{"formula": "CuHg₂GaTe₂S₂", "sg": "C2", "xc": "HSEsol", "hole effective mass mh* harmonically averaged over directions [m_0]": 0.219, "mixing energy relative to CuHg₂GaTe₄ and CuHg₂GaS₄ in the I4̄2m structure [meV/atom]": 23.54}
{"formula": "LiBa₂AgSb₂", "sg": "P6̄m2", "xc": "r²SCAN", "calculated minimum direct band gap [eV]": 0.999}
{"formula": "MgZn₂O₃", "sg": "I4/mmm", "case": "ε_biax = +2.25% in the (001) plane, all other strains zero", "xc": "LDA", "calculated band gap Eg [eV]": 1.38, "expt.": "MgZn2O3 (alloy, P63mc): band gap = 3.99 eV (film, optical transmission)"}
{"formula": "BiSI", "sg": "P3m1", "xc": "r2SCAN+D3(BJ)", "calculated minimum direct band gap [eV]": 2.277, "expt.": "BiSI (Pnma): smallest direct gap = 1.63 eV (room-temperature photoluminescence peak)"}